Relaxed structures from a DFT study of Ni on Hf's site in HfO2 (P42/nmc)

They can include metastable forms and reference structures, such as a clean host or a free molecule. Learned potentials proposed many of the starting structures, and made any amorphous part.

A periodic cell (Hf19NiO40, charge -2), relaxed in r2SCAN with forces of up to 0.16 eV/Å left:
60
Lattice="3.5764 7.1528 -5.2019 3.5764 7.1528 5.2019 7.1528 -3.5764 -5.2019" pbc="T T T"
O 9.824 2.467 -8.069
O 8.276 4.541 -7.608
Hf 6.484 4.55 -6.555
Hf 9.983 4.349 -6.47
O 10.182 6.248 -5.793
O 9.735 2.566 -5.518
O 6.384 2.786 -5.529
O 13.431 9.927 -5.49
O 6.145 6.281 -5.371
O 8.089 7.843 -5.074
O 8.008 0.793 -5.004
O 8.1 4.56 -4.999
O 11.69 8.103 -4.951
O 4.266 4.502 -4.684
Hf 8.047 2.671 -3.958
Hf 11.538 6.282 -4.045
Hf 4.394 6.451 -4.006
Hf 8.128 9.638 -4.013
Hf 11.623 9.835 -3.926
Hf 8.267 -0.861 -3.753
Hf 7.829 6.214 -3.752
Hf 4.343 2.757 -3.724
O 6.312 -0.521 -3.178
O 9.789 5.891 -3.173
O 6.262 2.579 -2.976
O 9.835 2.776 -2.966
O 9.848 10.049 -2.871
O 2.489 2.687 -2.783
O 6.039 5.972 -2.84
O 6.481 10.122 -2.846
O 8.211 7.993 -2.607
O 4.304 8.097 -2.604
O 4.406 1.03 -2.359
O 11.403 7.977 -2.412
O 8.16 0.971 -2.347
O 7.94 4.397 -2.339
O 4.379 4.098 -2.02
O 8.145 11.993 -2.018
Hf 6.27 0.895 -1.484
Hf 9.831 4.467 -1.485
Hf 2.464 4.382 -1.355
Hf 2.685 0.889 -1.286
Hf 9.688 8.159 -1.279
Hf 6.181 4.511 -1.203
Hf 6.342 11.587 -1.211
O 9.491 6.264 -0.587
O 6.237 2.591 -0.297
O 2.81 2.652 -0.173
Ni 6.26 8.05 -0.206
O 6.315 6.253 -0.122
O 6.201 9.848 -0.128
O 0.862 1.087 0.129
O 4.436 7.92 0.228
O 8.085 8.178 0.222
O 7.965 4.418 0.262
O 4.684 4.437 0.521
Hf 8.135 6.242 1.162
Hf 4.6 6.184 1.476
O 6.453 6.25 2.424
O 4.538 7.902 2.847

A periodic cell (Hf19NiO40, charge -2, atomic moments summing to 2 μB), relaxed in r2SCAN with forces of up to 0.15 eV/Å left:
60
Lattice="3.5764 7.1528 -5.2019 3.5764 7.1528 5.2019 7.1528 -3.5764 -5.2019" pbc="T T T"
O 9.884 2.588 -8.063
O 8.203 4.432 -7.544
Hf 10.015 4.366 -6.494
Hf 6.436 4.536 -6.533
O 10.117 6.245 -5.731
O 9.792 2.585 -5.512
O 6.309 2.777 -5.513
O 13.428 9.924 -5.479
O 6.183 6.283 -5.42
O 8.004 0.832 -4.953
O 8.096 4.529 -4.953
O 8.09 7.884 -4.969
O 11.703 8.098 -4.914
O 4.281 4.501 -4.717
Hf 11.575 6.244 -4.074
Hf 4.432 6.405 -3.987
Hf 8.088 9.684 -3.988
Hf 8.048 2.68 -3.929
Hf 11.625 9.833 -3.885
Hf 8.223 -0.841 -3.767
Hf 4.367 2.727 -3.784
Hf 7.874 6.202 -3.766
O 6.291 -0.717 -3.083
O 9.807 6.079 -3.084
O 6.267 2.604 -2.949
O 9.83 2.757 -2.948
O 6.08 5.898 -2.909
O 9.789 9.928 -2.861
O 6.44 10.192 -2.909
O 2.513 2.66 -2.845
O 7.954 8.002 -2.409
O 4.569 8.088 -2.41
O 4.435 1.028 -2.304
O 8.111 0.953 -2.321
O 7.988 4.412 -2.323
O 11.472 8.084 -2.342
O 4.375 4.122 -2.065
O 8.147 11.969 -2.066
Hf 6.274 0.896 -1.425
Hf 9.823 4.464 -1.424
Hf 2.685 0.893 -1.304
Hf 2.509 4.403 -1.331
Hf 9.659 8.148 -1.291
Hf 6.191 4.477 -1.218
Hf 6.331 11.614 -1.217
Ni 6.258 8.045 -1.023
O 9.561 6.269 -0.528
O 6.249 2.59 -0.278
O 6.309 6.24 -0.257
O 6.214 9.85 -0.257
O 2.763 2.656 -0.219
O 0.856 1.053 0.233
O 7.974 4.417 0.286
O 4.414 7.948 0.295
O 8.11 8.143 0.295
O 4.665 4.436 0.486
Hf 8.1 6.271 1.128
Hf 4.576 6.211 1.417
O 6.43 6.278 2.356
O 4.51 7.909 2.899

A periodic cell (Hf19NiO40), relaxed in r2SCAN with forces of up to 0.12 eV/Å left:
60
Lattice="3.5764 7.1528 -5.2019 3.5764 7.1528 5.2019 7.1528 -3.5764 -5.2019" pbc="T T T"
O 9.888 2.637 -8.171
O 8.065 4.395 -7.532
Hf 6.217 4.419 -6.654
Hf 9.804 4.604 -6.343
O 6.364 2.713 -5.567
O 9.736 2.651 -5.564
O 6.172 6.135 -5.526
O 13.504 9.822 -5.549
O 9.746 6.455 -5.388
O 4.372 4.314 -5.015
O 7.982 0.818 -4.889
O 8.122 4.543 -4.884
O 11.762 8.046 -4.942
O 7.842 8.073 -4.771
Hf 8.049 2.679 -4.049
Hf 4.456 6.125 -4.042
Hf 8.068 9.967 -4.044
Hf 4.52 2.583 -3.889
Hf 11.617 6.294 -3.885
Hf 11.628 9.837 -3.866
Hf 7.992 -0.956 -3.791
Hf 8.104 6.319 -3.792
O 2.696 2.79 -2.974
O 9.79 9.884 -2.974
O 6.335 2.549 -2.948
O 9.761 2.805 -2.942
O 6.177 6.475 -2.876
O 6.342 9.617 -2.88
O 6.198 -0.906 -2.786
O 9.899 6.27 -2.784
O 4.579 4.484 -2.434
O 7.943 11.607 -2.432
O 8.12 0.74 -2.317
O 7.975 4.627 -2.314
O 11.61 8.124 -2.333
O 4.415 0.923 -2.228
O 8.08 7.825 -2.094
O 4.441 8.275 -2.089
Ni 6.259 8.049 -1.705
Hf 6.298 0.963 -1.394
Hf 9.798 4.402 -1.394
Hf 2.727 4.521 -1.45
Hf 6.245 4.703 -1.241
Hf 6.274 11.401 -1.246
Hf 2.684 0.892 -1.116
Hf 9.869 7.912 -1.144
O 6.164 2.697 -0.354
O 6.224 6.587 -0.392
O 6.297 9.513 -0.397
O 2.778 2.802 -0.328
O 9.93 6.062 -0.186
O 4.571 4.629 0.189
O 7.906 4.475 0.263
O 1.105 0.867 0.434
O 8.459 7.98 0.474
O 4.061 8.115 0.478
Hf 8.054 6.227 1.321
Hf 4.423 6.359 1.317
O 6.247 6.15 2.232
O 4.527 8.01 2.978

A periodic cell (Hf19NiO40, atomic moments summing to 1.9 μB), relaxed in r2SCAN with forces of up to 0.14 eV/Å left:
60
Lattice="3.5764 7.1528 -5.2019 3.5764 7.1528 5.2019 7.1528 -3.5764 -5.2019" pbc="T T T"
O 9.862 2.79 -8.055
O 8.057 4.507 -7.489
Hf 10.034 4.482 -6.536
Hf 6.331 4.422 -6.438
O 6.26 6.278 -5.577
O 6.172 2.636 -5.464
O 9.916 2.72 -5.461
O 13.358 9.848 -5.457
O 9.836 6.222 -5.423
O 4.383 4.471 -4.956
O 8.113 0.931 -4.886
O 7.979 4.429 -4.885
O 8.061 8.039 -4.894
O 11.666 8.003 -4.876
Hf 8.14 -0.869 -3.91
Hf 4.46 2.694 -3.935
Hf 7.961 6.232 -3.913
Hf 4.453 6.251 -3.933
Hf 8.073 9.835 -3.937
Hf 11.629 9.832 -3.909
Hf 8.05 2.681 -3.822
Hf 11.505 6.264 -3.825
O 6.2 5.853 -3.05
O 6.327 10.239 -3.049
O 9.866 2.597 -2.877
O 6.231 2.766 -2.881
O 9.817 9.733 -2.856
O 6.38 -1.014 -2.828
O 9.722 6.37 -2.829
O 4.577 0.853 -2.303
O 8.004 0.961 -2.274
O 4.324 4.336 -2.334
O 8.097 4.403 -2.273
O 7.799 8.025 -2.279
O 11.62 8.013 -2.289
O 4.745 8.07 -2.257
O 8.199 11.756 -2.332
Hf 2.689 0.892 -1.434
Hf 6.186 4.445 -1.411
Hf 6.337 11.647 -1.409
Hf 9.653 8.032 -1.343
Hf 6.293 0.876 -1.209
Hf 2.617 4.514 -1.236
Hf 9.805 4.488 -1.204
Ni 6.277 8.043 -0.967
O 6.129 6.313 -0.487
O 6.384 9.775 -0.488
O 2.681 2.661 -0.375
O 6.315 2.666 -0.257
O 9.83 6.298 -0.218
O 4.558 4.466 0.246
O 0.877 0.899 0.324
O 8.007 4.508 0.327
O 7.997 7.993 0.279
O 4.49 8.093 0.297
Hf 4.483 6.243 1.27
Hf 8.169 6.245 1.378
O 6.298 6.462 2.16
O 6.223 9.629 2.158
O 4.374 8.087 2.915

A periodic cell (Hf19NiO40, atomic moments summing to 3.7 μB), relaxed in r2SCAN with forces of up to 0.15 eV/Å left:
60
Lattice="3.5764 7.1528 -5.2019 3.5764 7.1528 5.2019 7.1528 -3.5764 -5.2019" pbc="T T T"
O 9.841 2.771 -8.065
O 8.05 4.482 -7.532
Hf 6.312 4.439 -6.519
Hf 9.907 4.478 -6.448
O 6.311 6.218 -5.563
O 9.856 2.627 -5.469
O 6.242 2.732 -5.468
O 9.764 6.326 -5.454
O 13.341 9.863 -5.453
O 7.965 0.911 -4.925
O 4.328 4.449 -4.942
O 8.129 4.445 -4.929
O 11.74 7.977 -4.919
O 7.947 8.094 -4.873
Hf 8.098 -0.904 -3.96
Hf 8.002 6.255 -3.963
Hf 4.47 2.654 -3.925
Hf 8.051 2.678 -3.855
Hf 4.457 6.211 -3.884
Hf 11.625 9.834 -3.931
Hf 8.066 9.878 -3.885
Hf 11.517 6.261 -3.819
O 2.66 2.548 -2.982
O 6.255 5.94 -3.011
O 6.268 10.153 -3.011
O 9.866 2.598 -2.867
O 6.234 2.769 -2.867
O 9.833 9.746 -2.862
O 6.367 -1.022 -2.83
O 9.733 6.388 -2.831
O 4.538 0.863 -2.275
O 8.003 0.979 -2.306
O 4.382 4.429 -2.326
O 8.098 4.391 -2.311
O 4.64 8 -2.267
O 11.627 8.035 -2.328
O 7.881 8.096 -2.261
O 8.142 11.669 -2.326
Hf 6.235 4.491 -1.359
Hf 6.29 11.601 -1.358
Hf 2.686 0.89 -1.336
Hf 6.291 0.921 -1.27
Hf 9.809 4.438 -1.272
Hf 2.635 4.494 -1.315
Ni 6.26 8.046 -1.298
Hf 9.77 8.034 -1.244
O 2.637 2.716 -0.358
O 6.131 6.423 -0.421
O 6.38 9.668 -0.416
O 6.33 2.65 -0.251
O 9.907 6.185 -0.25
O 0.996 0.841 0.326
O 4.614 4.487 0.259
O 7.928 4.538 0.281
O 8.313 7.997 0.373
O 4.204 8.094 0.375
Hf 4.479 6.281 1.275
Hf 8.161 6.252 1.382
O 6.288 6.397 2.215
O 4.41 8.08 2.927

A periodic cell (Hf19NiO40, charge +2), relaxed in r2SCAN with forces of up to 0.32 eV/Å left:
60
Lattice="3.5764 7.1528 -5.2019 3.5764 7.1528 5.2019 7.1528 -3.5764 -5.2019" pbc="T T T"
O 9.948 5.899 -8.075
O 9.867 2.878 -7.999
O 7.866 4.454 -7.576
Hf 6.155 4.525 -6.466
Hf 9.598 4.506 -6.535
O 6.234 2.721 -5.501
O 6.236 6.328 -5.54
O 13.44 9.78 -5.491
O 9.982 2.834 -5.378
O 9.998 6.175 -5.399
O 8.087 1.042 -5.03
O 4.498 4.509 -5.031
O 8.027 4.527 -4.985
O 11.733 7.988 -4.992
O 8.1 8.048 -4.841
Hf 7.994 -0.745 -4.047
Hf 4.432 2.781 -3.986
Hf 4.38 6.218 -4.021
Hf 7.948 2.757 -3.878
Hf 11.596 9.799 -3.939
Hf 7.968 9.867 -3.942
Hf 7.888 6.279 -3.826
Hf 11.502 6.343 -3.792
O 6.174 10.087 -3.067
O 6.099 6.032 -2.968
O 6.188 2.817 -2.903
O 9.766 9.634 -2.931
O 9.732 2.548 -2.85
O 9.72 6.46 -2.847
O 7.859 0.879 -2.41
O 4.282 4.385 -2.434
O 8.066 4.48 -2.353
O 11.714 8.01 -2.41
O 8.059 11.66 -2.441
O 4.575 0.691 -2.273
O 7.809 8.017 -2.173
Hf 2.669 0.916 -1.468
Hf 6.147 11.555 -1.452
Hf 6.152 4.489 -1.446
Hf 9.759 8.092 -1.369
Hf 6.252 0.867 -1.164
Hf 9.761 4.462 -1.193
Hf 2.674 4.622 -1.222
O 4.768 8.017 -1.211
Ni 6.615 8.01 -0.75
O 6.644 9.826 -0.505
O 2.69 2.715 -0.443
O 6.641 6.19 -0.386
O 6.376 2.701 -0.299
O 9.891 6.322 -0.278
O 4.527 4.507 0.168
O 4.934 8.04 0.244
O 8.23 4.415 0.325
O 8.126 8.029 0.309
O 0.882 0.927 0.397
Hf 8.055 6.174 1.323
Hf 4.355 6.163 1.394
O 6.238 9.523 2.11
O 6.208 6.363 2.233
O 4.313 8.045 2.804

A periodic cell (Hf19NiO40, charge +2, atomic moments summing to 1.9 μB), relaxed in r2SCAN with forces of up to 0.27 eV/Å left:
60
Lattice="3.5764 7.1528 -5.2019 3.5764 7.1528 5.2019 7.1528 -3.5764 -5.2019" pbc="T T T"
O 9.951 5.926 -8.068
O 9.897 2.874 -8.009
O 7.919 4.448 -7.563
Hf 6.174 4.507 -6.506
Hf 9.641 4.508 -6.488
O 6.261 2.73 -5.512
O 6.207 6.29 -5.544
O 13.433 9.806 -5.484
O 9.879 2.755 -5.385
O 9.932 6.26 -5.431
O 8.042 1.009 -5.036
O 4.435 4.449 -5.047
O 8.062 4.54 -4.97
O 11.759 8.002 -4.997
O 8.026 8.065 -4.924
Hf 8.014 -0.759 -4.033
Hf 4.441 2.735 -3.952
Hf 4.403 6.185 -4.032
Hf 7.98 2.748 -3.913
Hf 11.632 9.824 -3.937
Hf 7.988 9.857 -3.941
Hf 7.916 6.307 -3.847
Hf 11.513 6.343 -3.835
O 6.123 6.043 -2.965
O 6.196 10.08 -3.034
O 6.214 2.816 -2.903
O 9.752 6.423 -2.861
O 9.793 9.681 -2.937
O 9.742 2.559 -2.838
O 7.89 0.891 -2.414
O 4.313 4.375 -2.427
O 11.707 8.036 -2.418
O 8.051 11.648 -2.421
O 4.567 0.755 -2.331
O 8.063 4.495 -2.343
O 7.89 8.045 -2.29
Hf 6.163 4.477 -1.451
Hf 2.684 0.915 -1.43
Hf 9.809 8.091 -1.371
Hf 6.163 11.571 -1.435
Hf 2.665 4.595 -1.253
Hf 6.252 0.9 -1.221
Hf 9.764 4.471 -1.221
O 4.733 7.979 -1.126
Ni 6.651 8.001 -0.818
O 2.67 2.725 -0.416
O 6.588 6.266 -0.352
O 6.51 9.741 -0.426
O 6.362 2.698 -0.302
O 9.904 6.299 -0.287
O 4.553 4.518 0.172
O 8.182 4.446 0.306
O 8.187 8.033 0.274
O 0.919 0.913 0.448
O 4.596 8.028 0.352
Hf 8.091 6.196 1.333
Hf 4.361 6.168 1.399
O 6.23 9.562 2.145
O 6.234 6.318 2.236
O 4.351 8.014 2.868

A periodic cell (Hf19NiO40, charge +4), relaxed in r2SCAN with forces of up to 0.31 eV/Å left:
60
Lattice="3.5764 7.1528 -5.2019 3.5764 7.1528 5.2019 7.1528 -3.5764 -5.2019" pbc="T T T"
O 9.745 2.682 -8.013
O 7.932 4.463 -7.608
Hf 6.177 4.422 -6.561
Hf 9.7 4.478 -6.584
O 5.901 6.195 -5.678
O 10.064 2.828 -5.361
O 13.358 9.99 -5.412
O 6.264 2.793 -5.34
O 10.034 6.145 -5.288
O 8.057 4.533 -5.038
O 8.055 7.932 -4.982
O 8.144 1.007 -4.883
O 11.857 8.01 -4.887
Hf 4.35 6.282 -3.976
Hf 8.036 -0.797 -3.902
Hf 8.051 2.804 -3.907
Hf 8.19 6.231 -3.852
Hf 7.995 9.714 -3.928
Hf 11.548 9.894 -3.885
Hf 4.595 2.738 -3.749
Hf 11.589 6.477 -3.598
O 6.269 6.522 -3.248
O 2.751 2.72 -2.854
O 6.22 9.504 -2.891
O 6.256 -0.996 -2.77
O 9.775 2.652 -2.761
O 9.76 9.762 -2.795
O 6.362 2.686 -2.729
O 9.824 6.385 -2.661
O 4.572 4.569 -2.391
O 8.063 4.57 -2.398
O 7.96 11.626 -2.437
O 8.067 0.713 -2.279
O 4.515 0.865 -2.3
O 4.428 7.762 -2.26
O 8.018 7.969 -2.309
O 11.634 8.064 -2.223
Ni 6.223 7.762 -1.925
Hf 2.644 0.899 -1.33
Hf 2.782 4.556 -1.283
Hf 6.208 11.849 -1.267
Hf 6.289 0.776 -1.244
Hf 6.321 4.362 -1.25
Hf 9.846 4.622 -1.237
Hf 9.759 8.148 -1.196
O 6.301 6.384 -0.722
O 6.023 8.888 -0.473
O 2.747 2.72 -0.271
O 6.346 2.552 -0.181
O 9.823 6.364 -0.13
O 4.604 4.431 0.229
O 7.915 4.554 0.248
O 7.682 11.456 0.216
O 0.84 0.988 0.255
O 8.135 8.173 0.335
O 5.142 8.401 0.359
Hf 8.082 6.353 1.297
Hf 4.396 6.116 1.365
O 6.231 6.37 2.13
O 4.399 8.115 2.79

A periodic cell (Hf19NiO40, charge -4), relaxed in r2SCAN with forces of up to 0.15 eV/Å left:
60
Lattice="3.5764 7.1528 -5.2019 3.5764 7.1528 5.2019 7.1528 -3.5764 -5.2019" pbc="T T T"
O 9.75 2.648 -8.017
O 8.094 4.695 -7.344
Hf 10.008 4.534 -6.598
Hf 6.36 4.448 -6.334
O 9.599 2.8 -5.506
O 6.384 6.318 -5.495
O 9.611 6.255 -5.542
O 6.395 2.642 -5.408
O 13.356 9.608 -5.439
O 4.631 4.46 -4.969
O 7.955 8.248 -4.951
O 8.033 0.897 -4.81
O 11.182 7.985 -4.754
O 7.808 4.494 -4.657
Hf 8.043 -1.086 -4.083
Hf 4.399 2.615 -4.046
Hf 7.968 6.403 -3.974
Hf 11.632 9.755 -3.952
Hf 11.546 6.148 -3.887
Hf 7.987 2.682 -3.769
Hf 4.418 6.208 -3.835
Hf 8.161 9.907 -3.746
O 6.202 10.195 -3.187
O 9.687 5.986 -2.951
O 6.389 -0.793 -2.895
O 9.895 2.653 -2.92
O 6.232 5.983 -2.922
O 6.086 2.666 -2.842
O 9.976 9.935 -2.748
O 4.445 8.002 -2.603
O 8.176 8.043 -2.462
O 4.249 4.427 -2.366
O 8.226 11.734 -2.416
O 4.49 0.776 -2.267
O 11.584 7.887 -2.298
O 8.027 1.171 -2.125
O 7.964 4.133 -2.034
Hf 6.378 11.567 -1.514
Hf 2.656 0.888 -1.402
Hf 6.073 4.503 -1.39
Hf 6.241 0.966 -1.254
Hf 9.811 4.344 -1.291
Ni 7.128 9.009 -1.256
Hf 2.539 4.568 -1.169
Hf 9.808 8.034 -1.208
O 2.348 2.654 -0.507
O 10.073 6.183 -0.42
O 6.249 2.837 -0.15
O 6.038 10.078 -0.216
O 6.326 5.941 -0.042
O 0.856 0.674 0.118
O 4.228 4.466 0.222
O 4.289 8.021 0.212
O 8.368 7.896 0.402
O 8.483 4.438 0.518
Hf 4.567 6.284 1.245
Hf 8.036 6.203 1.429
O 6.245 9.515 2.157
O 6.246 6.402 2.355
O 4.418 8.003 2.797

A periodic cell (Hf19NiO40, charge -3, atomic moments summing to 1 μB), relaxed in r2SCAN with forces of up to 0.17 eV/Å left:
60
Lattice="3.5764 7.1528 -5.2019 3.5764 7.1528 5.2019 7.1528 -3.5764 -5.2019" pbc="T T T"
O 9.767 2.536 -8.062
O 8.1 4.581 -7.449
Hf 9.958 4.489 -6.533
Hf 6.373 4.442 -6.375
O 9.623 6.257 -5.576
O 6.354 2.612 -5.466
O 9.581 2.743 -5.54
O 6.324 6.312 -5.495
O 13.363 9.673 -5.45
O 8.014 8.184 -5.008
O 4.589 4.439 -4.947
O 8.109 0.858 -4.763
O 7.852 4.476 -4.75
O 11.172 8.038 -4.73
Hf 8.063 -1.058 -3.983
Hf 8.008 6.375 -3.993
Hf 4.426 2.663 -3.915
Hf 11.586 6.201 -3.88
Hf 11.637 9.825 -3.933
Hf 8.149 9.895 -3.863
Hf 8.059 2.669 -3.808
Hf 4.443 6.228 -3.843
O 6.259 6.002 -2.955
O 6.276 9.98 -2.951
O 6.336 -0.733 -2.927
O 2.667 2.555 -2.911
O 6.169 2.648 -2.885
O 9.93 2.653 -2.909
O 9.726 5.995 -2.942
O 9.914 9.893 -2.813
O 4.374 7.989 -2.547
O 8.162 7.989 -2.525
O 4.483 0.891 -2.353
O 8.209 11.675 -2.361
O 4.35 4.415 -2.31
O 11.555 7.854 -2.236
O 8.075 1.119 -2.125
O 8.018 4.162 -2.124
Hf 2.701 0.895 -1.376
Hf 6.177 4.537 -1.402
Hf 6.388 11.608 -1.42
Hf 6.264 0.969 -1.277
Hf 9.837 4.399 -1.301
Hf 9.774 8.029 -1.294
Ni 6.954 8.855 -1.315
Hf 2.572 4.491 -1.189
O 2.474 2.618 -0.342
O 9.937 6.248 -0.348
O 6.199 2.847 -0.218
O 6.013 10.068 -0.162
O 6.284 5.99 -0.066
O 0.811 0.751 0.175
O 8.084 8.042 0.247
O 4.186 4.485 0.302
O 4.25 8.02 0.279
O 8.38 4.466 0.426
Hf 4.597 6.286 1.276
Hf 8.055 6.268 1.32
O 6.307 6.364 2.365
O 4.48 8.024 2.84

A periodic cell (Hf19NiO40, charge -1, atomic moments summing to 2.9 μB), relaxed in r2SCAN with forces of up to 0.16 eV/Å left:
60
Lattice="3.5764 7.1528 -5.2019 3.5764 7.1528 5.2019 7.1528 -3.5764 -5.2019" pbc="T T T"
O 9.87 2.76 -8.097
O 8.045 4.416 -7.521
Hf 6.309 4.469 -6.511
Hf 9.904 4.472 -6.491
O 9.786 2.633 -5.506
O 6.317 2.728 -5.507
O 6.241 6.236 -5.509
O 9.837 6.317 -5.519
O 13.406 9.841 -5.484
O 7.988 0.868 -4.911
O 4.369 4.435 -4.909
O 8.112 4.495 -4.911
O 11.708 8.036 -4.914
O 7.987 8.051 -4.893
Hf 8.064 -0.905 -3.883
Hf 4.458 2.67 -3.879
Hf 8.049 2.68 -3.923
Hf 4.482 6.234 -3.916
Hf 11.602 6.245 -3.938
Hf 8.032 6.266 -3.879
Hf 11.624 9.832 -3.886
Hf 8.038 9.857 -3.917
O 6.244 5.998 -2.96
O 6.275 10.094 -2.962
O 6.27 -0.997 -2.898
O 2.646 2.619 -2.911
O 9.838 2.619 -2.898
O 6.261 2.746 -2.898
O 9.828 6.36 -2.901
O 9.802 9.754 -2.895
O 4.491 0.92 -2.294
O 8.004 0.911 -2.304
O 4.408 4.417 -2.29
O 8.094 4.456 -2.305
O 7.914 8.023 -2.285
O 4.603 8.068 -2.288
O 11.629 8.101 -2.319
O 8.113 11.675 -2.29
Hf 2.684 0.893 -1.299
Hf 6.26 0.936 -1.298
Hf 9.838 4.425 -1.299
Hf 2.635 4.467 -1.309
Hf 6.25 4.534 -1.319
Ni 6.259 8.044 -1.299
Hf 9.768 8.041 -1.29
Hf 6.271 11.556 -1.319
O 2.707 2.701 -0.307
O 6.272 2.671 -0.282
O 9.841 6.197 -0.316
O 6.281 6.381 -0.313
O 6.246 9.708 -0.314
O 0.959 0.885 0.308
O 4.578 4.502 0.294
O 7.968 4.477 0.288
O 4.221 8.033 0.357
O 8.304 8.058 0.36
Hf 4.487 6.268 1.323
Hf 8.072 6.268 1.263
O 6.3 6.32 2.291
O 4.454 8.019 2.906

A periodic cell (Hf19NiO40, charge +1, atomic moments summing to 0.9 μB), relaxed in r2SCAN with forces of up to 0.10 eV/Å left:
60
Lattice="3.5764 7.1528 -5.2019 3.5764 7.1528 5.2019 7.1528 -3.5764 -5.2019" pbc="T T T"
O 9.895 2.655 -8.161
O 8.057 4.394 -7.543
Hf 6.209 4.415 -6.657
Hf 9.787 4.587 -6.344
O 9.737 2.645 -5.551
O 6.363 2.717 -5.553
O 6.175 6.126 -5.516
O 13.503 9.824 -5.546
O 9.731 6.447 -5.39
O 4.354 4.294 -5.033
O 11.764 8.035 -4.953
O 7.967 0.824 -4.909
O 8.138 4.537 -4.903
O 4.69 8.014 -4.747
O 7.835 8.076 -4.748
Hf 4.455 6.11 -4.051
Hf 8.048 2.679 -4.043
Hf 4.521 2.586 -3.875
Hf 11.602 6.307 -3.858
Hf 11.627 9.836 -3.872
Hf 8.006 -0.941 -3.811
Hf 8.089 6.303 -3.81
O 2.692 2.783 -2.973
O 9.781 9.865 -2.964
O 6.333 2.547 -2.937
O 9.761 2.808 -2.93
O 6.171 6.466 -2.867
O 6.348 9.63 -2.872
O 6.223 -0.929 -2.779
O 9.873 6.293 -2.777
O 4.58 4.474 -2.451
O 7.942 11.617 -2.451
O 8.127 0.742 -2.333
O 7.968 4.622 -2.332
O 11.617 8.125 -2.343
O 4.419 0.909 -2.225
O 8.044 7.839 -2.071
O 4.479 8.262 -2.072
Ni 6.262 8.052 -1.699
Hf 2.735 4.523 -1.455
Hf 6.306 0.957 -1.389
Hf 9.788 4.41 -1.388
Hf 6.244 4.692 -1.253
Hf 6.275 11.414 -1.257
Hf 2.684 0.892 -1.112
Hf 9.887 7.927 -1.143
O 6.168 2.697 -0.35
O 6.217 6.63 -0.393
O 6.308 9.471 -0.399
O 2.776 2.811 -0.32
O 9.945 6.069 -0.188
O 4.59 4.649 0.17
O 7.906 4.485 0.251
O 8.455 7.971 0.456
O 4.067 8.123 0.458
Hf 4.492 2.828 1.148
Hf 8.068 6.213 1.347
Hf 4.42 6.358 1.329
O 6.248 6.157 2.235
O 4.523 8.025 2.981

A periodic cell (Hf19NiO40, charge +1, atomic moments summing to 2.7 μB), relaxed in r2SCAN with forces of up to 0.15 eV/Å left:
60
Lattice="3.5764 7.1528 -5.2019 3.5764 7.1528 5.2019 7.1528 -3.5764 -5.2019" pbc="T T T"
O 9.923 2.725 -8.152
O 8.015 4.382 -7.575
Hf 6.193 4.417 -6.629
Hf 9.732 4.565 -6.368
O 6.39 2.709 -5.571
O 9.712 2.653 -5.569
O 6.218 6.135 -5.504
O 9.664 6.44 -5.461
O 13.513 9.81 -5.547
O 4.41 4.297 -5.055
O 11.712 8.049 -4.98
O 7.978 0.847 -4.943
O 8.125 4.513 -4.942
O 11.183 4.564 -4.739
O 4.735 8.002 -4.671
O 7.791 8.088 -4.665
Hf 8.048 2.68 -4.016
Hf 4.481 6.081 -4.049
Hf 8.038 -0.89 -3.881
Hf 4.474 2.578 -3.888
Hf 8.056 6.247 -3.883
Hf 11.618 6.318 -3.87
Hf 11.627 9.835 -3.872
O 6.303 2.544 -2.963
O 9.791 2.809 -2.955
O 9.753 9.792 -2.953
O 2.68 2.736 -2.915
O 6.189 6.342 -2.863
O 6.333 9.758 -2.868
O 6.269 -1.008 -2.829
O 9.823 6.375 -2.827
O 4.549 4.444 -2.458
O 7.976 11.646 -2.457
O 8.121 0.796 -2.369
O 7.974 4.565 -2.37
O 11.661 8.137 -2.373
O 4.435 0.892 -2.205
O 4.553 8.198 -1.961
O 7.964 7.913 -1.939
Ni 6.258 8.054 -1.66
Hf 6.325 0.983 -1.399
Hf 9.769 4.383 -1.398
Hf 2.753 4.521 -1.428
Hf 6.242 4.699 -1.265
Hf 6.278 11.403 -1.268
Hf 9.948 7.949 -1.167
Hf 2.684 0.893 -1.126
O 6.16 2.71 -0.349
O 2.735 2.802 -0.307
O 10.014 6.076 -0.26
O 6.245 6.528 -0.29
O 6.276 9.572 -0.294
O 4.536 4.646 0.148
O 7.959 4.471 0.222
O 8.489 7.954 0.459
Hf 4.466 2.858 1.15
Hf 8.049 6.2 1.335
Hf 4.465 6.367 1.315
O 6.259 6.204 2.291
O 4.507 8.043 3.001

A periodic cell (Hf19NiO40, charge +3, atomic moments summing to 0.9 μB), relaxed in r2SCAN with forces of up to 0.26 eV/Å left:
60
Lattice="3.5764 7.1528 -5.2019 3.5764 7.1528 5.2019 7.1528 -3.5764 -5.2019" pbc="T T T"
O 9.752 2.623 -8.035
O 7.964 4.395 -7.593
Hf 6.188 4.455 -6.604
Hf 9.721 4.495 -6.584
O 5.914 6.198 -5.663
O 6.296 2.835 -5.368
O 10.057 2.835 -5.37
O 13.376 9.992 -5.421
O 10.03 6.179 -5.317
O 8.077 4.567 -5.025
O 8.051 7.943 -4.973
O 11.858 8.038 -4.864
O 8.157 1.005 -4.843
Hf 4.36 6.28 -3.962
Hf 8.018 -0.809 -3.89
Hf 8.053 2.829 -3.937
Hf 7.997 9.72 -3.93
Hf 11.551 9.911 -3.878
Hf 8.184 6.251 -3.846
Hf 4.606 2.728 -3.748
Hf 11.585 6.497 -3.602
O 6.272 6.487 -3.198
O 2.748 2.761 -2.862
O 6.221 9.448 -2.94
O 6.213 -0.976 -2.8
O 9.77 2.633 -2.771
O 9.757 9.763 -2.813
O 6.381 2.645 -2.746
O 9.823 6.349 -2.678
O 4.587 4.554 -2.383
O 8.06 4.557 -2.394
O 7.939 11.6 -2.436
O 4.47 0.872 -2.296
O 4.399 7.774 -2.268
O 8.032 7.962 -2.284
O 8.075 0.638 -2.232
O 11.617 8.041 -2.19
Ni 6.211 7.785 -1.919
Hf 6.264 0.796 -1.26
Hf 2.63 0.905 -1.301
Hf 2.774 4.545 -1.302
Hf 6.32 4.415 -1.24
Hf 9.852 4.622 -1.246
Hf 9.739 8.165 -1.178
Hf 6.207 11.845 -1.249
O 6.306 6.391 -0.646
O 5.95 8.969 -0.512
O 2.741 2.717 -0.284
O 6.339 2.576 -0.2
O 9.844 6.347 -0.157
O 4.578 4.427 0.23
O 7.688 11.46 0.223
O 0.855 0.978 0.25
O 7.944 4.55 0.25
O 8.225 8.191 0.362
O 5.12 8.428 0.359
Hf 8.052 6.391 1.243
Hf 4.398 6.108 1.354
O 6.235 6.252 2.158
O 4.421 8.091 2.786
